Calculated properties

Ag₂HgSnTeS₃ (space group P1) by r2SCAN -> shear elastic modulus 13 GPa, E 36 GPa
Pr₂Ir₃Al₉ (space group Cmcm) by r2SCAN -> K_0 134 GPa
CuMg₂AlSe₄ (space group I-42m) by r2SCAN -> shear elastic modulus 22 GPa, E 59 GPa
Nd₂NiSb₄ (space group P-4m2) by phonons alone in r²SCAN, at 300 K -> electron λ_mfp (300 K, r2SCAN) 6.5 nm
C8N2F4 (space group P212121), (112) surface by r²SCAN+rVV10 -> E_surf 0.2 J/m2
Sr₂Ga(012) surface (space group Pnma) by r²SCAN+rVV10 -> vacuum work function 2.6 eV
Mg₆GaGe₂(110) surface (space group Immm) by r²SCAN+rVV10 -> vacuum work function 3.6 eV
Pt₄Cu₃Ge (space group I4/mmm) by r2SCAN -> calculated band-gap energy 0.0 eV
Ag3P11 (space group Cm) by HSE06 -> calculated smallest direct gap 1.86 eV
AgCdInSe₃ (space group Cm) by r²SCAN-L -> mean ¹¹³Cd magnetic shielding constant 3178 ppm, site-to-site variation in ¹¹³Cd isotropic magnetic shielding 0 ppm
Mn2Fe3Al3 (space group Immm), (010) surface by r2SCAN -> E_surf 1.8 J/m2
ZnBeGe₂N₄(230) surface (space group Pc) by r2SCAN (remark: may be polar) -> E_surf 2.1 J/m2
Al₃Se₂S₂ (space group C2/m) by anisotropic Eliashberg theory in r²SCAN -> anisotropic Migdal–Eliashberg critical temperature T_c (r²SCAN, SOC-corrected where applicable) 1.1 K
Sr3Al2P4 (space group C2/c) by r2SCAN -> E_form -1.2 eV per atom
Sr2LaNbO6 (space group P21/c) by HSE06 (remark: with a line 93% as strong at 150 cm⁻¹) -> ν (strongest IR line, HSE06) 310 cm-1
S12A7 (space group I-4) by r²SCAN0, of the electrons alone, at long wavelengths -> birefringence 0.009, real part of the refractive index 1.591
NaCo₂(SeO₄)₂(OH)·H₂O (space group Cm) by HSE06 -> calculated smallest direct gap 3.94 eV
Ag2MgGeO4 (space group I-4), temperature: 300 by HSE06 -> HSE06 lattice thermal conductivity κ_lat in the c direction at 300 K from the phonon Boltzmann equation 0.90 W m⁻¹ K⁻¹
Ca₃Cu₂O₅ (space group Immm) by r2SCAN -> K_0 129 GPa
InNbS2 (space group P-6m2) by PBEsol -> electron-phonon resistivity at 300 K 56 uOhm cm
Ag2CdGeSe4 (space group I-4) by HSE06 -> calculated band-gap energy 1.2 eV
SrCa3O4 (space group Pm-3m) by r2SCAN -> BTE-calculated LTC along the a axis at 300 K using r2SCAN 10.97 W m⁻¹ K⁻¹, lattice thermal cond. κ_latt ∥ b (T = 300 K, r2SCAN, Boltzmann eq.) 10.97 W m⁻¹ K⁻¹, lattice thermal conductivity κ_L in the c direction at 300 K from the phonon BTE with the r2SCAN functional 10.97 W m⁻¹ K⁻¹, phonon mean free path at 50% cumulative lattice thermal conductivity at 300 K (BTE, r2SCAN) 71.3 nm, Tr(κ_L)/3 of the isotopically pure material at 300 K (BTE, r2SCAN functional) 11.05 W m⁻¹ K⁻¹, four-phonon contribution to the total scattering rate of heat-carrying phonons at 300 K (r2SCAN) 9.3 %
zinc rhodium oxide (space group Fd-3m) by Boltzmann equation in r²SCAN -> proportion of κ_L due to wave-like phonon tunnelling at 300 K (Boltzmann equation, r2SCAN) 0.79 %, lattice thermal conductivity anisotropy ratio κ_max/κ_min at 300 K (BTE, r2SCAN) 1.00, lattice contribution to the thermal conductivity along the least conducting axis at 300 K, calculated by solving the BTE with the r²SCAN functional 52.54 W m⁻¹ K⁻¹, r2SCAN BTE mode-averaged phonon linewidth normalized by frequency at 300 K 0.34 %, mean κ_lat at T = 300 K obtained by solving the phonon Boltzmann equation with r2SCAN force constants 52.54 W m⁻¹ K⁻¹, r2SCAN orientationally averaged lattice thermal conductivity κ_lat for 20 nm grains at 300 K 9.22 W m⁻¹ K⁻¹
TaI₂Cl₂ (space group Immm) by HSE06+D3 -> calculated smallest direct gap 1.98 eV, theoretical density 5.83 g/cm³, energy above the lowest-energy combination of other phases -38 meV/atom
IrSb2 (space group P21/c) by r2SCAN -> cell volume per atom 22 Å³ per atom
lanthanum cerate (space group Fd-3m) by HSE06 -> calculated band-gap energy 4.0 eV
zirconium tungstate (space group P2₁3) by r²SCANh -> cell volume per atom 18 Å³ per atom; vs experiment: volume = 17.44 Å³/atom (diffraction)
strontium dialuminate (space group C2/c) by r2SCAN -> BTE-calculated LTC along the a axis at 300 K using r2SCAN 7.14 W m⁻¹ K⁻¹, lattice thermal cond. κ_latt ∥ b (T = 300 K, r2SCAN, Boltzmann eq.) 7.04 W m⁻¹ K⁻¹, lattice thermal conductivity κ_L in the c direction at 300 K from the phonon BTE with the r2SCAN functional 10.78 W m⁻¹ K⁻¹, phonon mean free path at 50% cumulative lattice thermal conductivity at 300 K (BTE, r2SCAN) 52.6 nm, Tr(κ_L)/3 of the isotopically pure material at 300 K (BTE, r2SCAN functional) 8.39 W m⁻¹ K⁻¹, four-phonon scattering fraction for heat-carrying modes at 300 K from the Boltzmann transport equation with r2SCAN 5.4 %
LaZrIr (space group P4/nmm) by PBEsol -> theoretical density 9.70 g/cm³, energy above the lowest-energy combination of other phases -2 meV/atom, density of states at the Fermi level 1.05 per eV per atom
double perovskite Sr₂NiUO₆(010) surface by r²SCAN+U -> IP 5.6 eV
RuCu₂Al₇(110) surface (space group P4/mnc) by r2SCAN -> vacuum work function 4.1 eV
ZrCo3Si2 (space group C2/m), gap: HSE06, wavelength: 193, period: 100, width: 30, height: 150 by r²SCAN, with independent particles -> index of refraction of the film at 193 nm 1.88, Im(ñ) of the film at 193 nm 1.96